Computed values

## BaO<sub>6</sub>Ru<sub>2</sub>Sr in No. 44
MACE-MPA-0 (machine-learned potential) results
mean atomic volume: 13.0 Å^3/atom

## WMoO6 in P4/mmm, at 8 GPa
MACE-MPA-0 (machine-learned potential) results
mean atomic volume: 13.8 Å^3/atom

## AlLiO<sub>2</sub> in No. 166
PBE+D3(BJ) results
mean atomic volume: 9.8 Å^3/atom
measured: AlLiO2 (P41212): volume = 10.43 Å³/atom (345 K, diffraction)

## CoFe<sub>2</sub>Rh in No. 63, +3% (001) biaxial strain
PET-OMat-S (machine-learned potential) results
mean atomic volume: 13.0 Å^3/atom

## AgCu in No. 156, -1.5% (11-20) biaxial strain
PBEsol results
mean atomic volume: 14.1 Å^3/atom

## Cu<sub>4</sub>O<sub>8</sub>SiSn in No. 82
MACE-MPA-0 (machine-learned potential) results
mean atomic volume: 12.5 Å^3/atom

## Bi<sub>3</sub>N<sub>8</sub>V<sub>3</sub> in No. 6, -1.2% axial strain in the [100] direction
PBE results
mean atomic volume: 17.3 Å^3/atom

## AlAu<sub>2</sub> in No. 194
PET-OMat-S (machine-learned potential) results
mean atomic volume: 16.9 Å^3/atom

## Hf<sub>2</sub>O<sub>8</sub>SiSn in No. 119, +3% (100) biaxial strain
PBEsol results
mean atomic volume: 12.3 Å^3/atom

## calcite-type BO<sub>3</sub>Sc
r2SCAN results
mean atomic volume: 10.1 Å^3/atom
measured: volume = 9.93 Å³/atom (diffraction)

## LiNOSi in No. 29
vdW-DF-C09 results
mean atomic volume: 9.9 Å^3/atom

## SrMg2FeH8 in P-3m1
LDA results
mean atomic volume: 8.9 Å^3/atom

## ordered GaP<sub>0.375</sub>As<sub>0.625</sub> in No. 3, -2.25% axial strain in the [100] direction
PBEsol results
mean atomic volume: 21.4 Å^3/atom

## IrO<sub>4</sub>Ti in No. 14, -0.5% axial strain in the [001] direction
PBEsol results
mean atomic volume: 10.5 Å^3/atom

## C<sub>3</sub>Ge<sub>3</sub>Si<sub>8</sub>Sn<sub>2</sub> in No. 156, -1% axial strain in the [0001] direction
r2SCAN results
mean atomic volume: 18.4 Å^3/atom

## BiBr<sub>2</sub>CrS<sub>2</sub> in No. 25, +1.2% axial strain in the [010] direction
rev-vdW-DF2 results
mean atomic volume: 26.7 Å^3/atom